r2SCAN predicts that Pd2Pt8Sb (C2/m) has a V/N of 15.6 Å³/atom.

r2SCAN gives Sc5Zr3 (Cmmm) a V/N of 24.0 Å³/atom.

r2SCAN+rVV10 predicts that Ca5As2 (P-1) has a V/N of 30.2 Å³/atom.

r2SCAN gives SrMg2In6 (Immm) a V/N of 27.6 Å³/atom.

r2SCAN predicts that LaIr2Zn9 (I41/amd) has a V/N of 15.9 Å³/atom.

r2SCAN gives Sr5Pb3 (I4/mcm) a V/N of 39.1 Å³/atom.

r2SCAN+rVV10 predicts that RaSrBr4 (R-3m) has a V/N of 36.6 Å³/atom.

r2SCAN+rVV10 gives Fr2NaLaAt6 (Fm-3m) a V/N of 51.0 Å³/atom.

r2SCAN+rVV10 predicts that Tl3AtF2 (P21/m) has a V/N of 27.7 Å³/atom.

r2SCAN predicts that Ag6AlSb (P4/mmm) has a V/N of 18.0 Å³/atom.

r2SCAN+U gives Ac2NiO4 (I4/mmm) a V/N of 14.6 Å³/atom.

r2SCAN+rVV10 gives K4AuI3 (Cmmm) a V/N of 41.2 Å³/atom.

r2SCAN+rVV10 predicts that Ca4AsSe2I (P2/m) has a V/N of 27.7 Å³/atom.

r2SCAN gives Tl2PdF5 (P4/mmm) a V/N of 19.1 Å³/atom.

r2SCAN gives La4PdAu3 (Pmm2) a V/N of 27.2 Å³/atom.

r2SCAN predicts that CuAg7 (P4/mmm) has a V/N of 16.6 Å³/atom.

r2SCAN predicts that La3Ni2Au4 (C2/m) has a V/N of 22.9 Å³/atom.

r2SCAN gives La2Cu2In (P4/mbm) a V/N of 24.3 Å³/atom. When La2Cu2In (P4/mbm) is measured, the volume is 24.39 Å³/atom (diffraction).

r2SCAN gives RaTl3 (P63/mmc) a V/N of 35.7 Å³/atom.

r2SCAN gives Na3GaS3 (P21/c) a V/N of 22.2 Å³/atom. Experiment gives it a volume of 22.40 Å³/atom (diffraction).

r2SCAN gives Rb2ZnF5 (P4/mmm) a V/N of 18.4 Å³/atom.

r2SCAN+U predicts that Li2PbNpBr8 (P-1) has a V/N of 33.3 Å³/atom.

r2SCAN predicts that Co5IrPt6 (Immm) has a V/N of 13.7 Å³/atom.

r2SCAN gives GdNiP (P63/mmc) a V/N of 17.2 Å³/atom.